Calculated properties

According to GW (G0W0 from PBE), ZrO2 in P42/nmc (+2.4% uniaxial strain along [001], other dimensions held) has a calculated smallest direct gap of 5.672 eV. In experiments on ZrO2 (tetragonal, P42/nmc), the smallest direct gap is 5.87 eV (film, nanostructure, 5 nm layers in Al2O3 nanolaminate, Al2O3 absorption subtracted, optical transmission and reflection). At the HSEsol level, WZrS2 in Pmm2 shows a calculated band gap of 0.0 eV. At the PBE level, CrBiO3 in P4mm (remark: not the ground state) shows a volume of 12 Å³/atom. In experiments on CrBiO3 (C2/c), the volume is 11.78 Å³/atom (7 K, diffraction). At the LDA level, MgTe in P63/mmc shows a lattice constant a of 4.817 Å, a lattice constant c of 6.071 Å, a density of 4.136 g/cm³, a mean distance to the nearest neighbour of 2.781 Å, a shortest distance from Mg to its first shell of neighbours of 2.781 Å and a longest distance from Mg to its first shell of neighbours of 3.035 Å. In the lab, MgTe (wurtzite, P63mc) shows a density of 3.85 g/cm³. According to LDA, In6N5P in P3m1 (remark: doubtful: it includes the strain energy of another functional's geometry) has a formation energy of -0.1 eV/atom. At the RPBE level, ScGeSbTe4 in I-4m2 shows a calculated band gap of 0.0 eV. At the PET-OMat-S (machine-learned potential) level, MnPdPtNi in Pmmm shows a volume of 14 Å³/atom. According to r²SCAN+D3(BJ), In2SeS in Amm2 has a volume of 28 Å³/atom. At the PBE level, a two-dimensional (2D) nanosheet of VS2 shows a net magnetic moment of 0.3 μB/atom. At the PBEsol level, Pb2MnBa in I4/mmm shows a density of 8.086 g/cm³, a mean distance to the nearest neighbour of 3.058 Å, a lattice constant a of 4.573 Å, a lattice constant c of 23.83 Å and a mean distance from the Pb site to its first shell of neighbours of 3.253 Å. At the PET-OMAD-S (machine-learned potential) level, AlAgK2Cl6 in Fm-3m shows a shear modulus (Hill average) of 10.98 GPa, a Young's modulus (Hill average) of 29.73 GPa, an elastic constant C11 of 53.34 GPa, an elastic constant C12 of 24.07 GPa, an elastic constant C44 of 9.05 GPa and a Poisson's ratio (Hill average) of 0.353. At the SevenNet-0 (machine-learned potential) level, Al5Ni2CoRu in Pmm2 (4 GPa) shows a volume of 14 Å³/atom. According to HSE06@PBE, wurtzite GaN in P63mc (-3% biaxial strain in the (11-20) plane) has a calculated smallest direct gap of 3.187 eV. Measurements on unstrained GaN (P63mc) find a band gap of 3.39 eV (bulk). According to SCAN, SnNbPb2O6 in P4/mmm has a density of states within about 0.2 eV of the Fermi level of 0.345 states/eV per atom. At the PBEsol level, Sn2Co3Mn3 in P4mm (+1.5% axial strain in the [100] direction) (remark: not the ground state) shows a volume of 13 Å³/atom. At the PBEsol level, Pb2HfSnO6 in P4/mmm (on the lattice of Pb2TiSnO6) (remark: doubtful) shows a mean electron effective mass of 0.26 m_e. According to PBEsol, WNi2Al in Fm-3m (at 16 GPa) has a volume of 12 Å³/atom. At the PBEsol level, hexagonal WO3 in P6/mmm (at 3 GPa) shows a calculated band gap of 0.6 eV. In experiments on WO3 (hexagonal, P6/mmm), the optical gap is 3.17 eV (nanostructure, hydrothermal nanosheet film grown with 20% ethanol, UV-Vis Tauc plot). At the PBE level, W2HfS4Se2 in Cm (remark: doubtful: it includes the strain energy of another functional's geometry) shows a formation energy of -0.9 eV/atom. According to r2SCAN, TiO2-II in Pbcn (remark: doubtful) has a mean electron effective mass of 2.02 m_e. As measured, TiO2 (anatase, I41/amd) has an electron mass of 1 m_e (smallest effective mass, slightly oxygen-deficient). At the PBEsol level, ferroelectric LiNbO3 in R3c (remark: doubtful) shows a mean electron effective mass of 1.43 m_e. At the r²SCANh level, HfO2 in Pca21 shows a calculated smallest direct gap of 6.072 eV. In experiments on HfO2 (phase not stated), the smallest direct gap is 5.9 eV. According to MACE-MPA-0 (machine-learned potential), Hg2CdTe3 in Imm2 has a shear modulus (Hill average) of 13.62 GPa, a Young's modulus (Hill average) of 36.26 GPa, a Poisson's ratio (Hill average) of 0.331, a longitudinal speed of sound in a polycrystal of 2.834 km/s, a transverse speed of sound in a polycrystal of 1.424 km/s and an elastic Debye temperature of 142.8 K. At the PBE level, ZrLi2TeO6 in R3 (+1.6% (0001) biaxial strain) shows a lowest optical phonon at the zone centre (negative if imaginary) of 146.8 cm⁻¹, a mean electronic relative permittivity of 4.382, a long-wavelength refractive index (mean over directions) of 2.093 and a birefringence (extraordinary less ordinary index) of 0.035.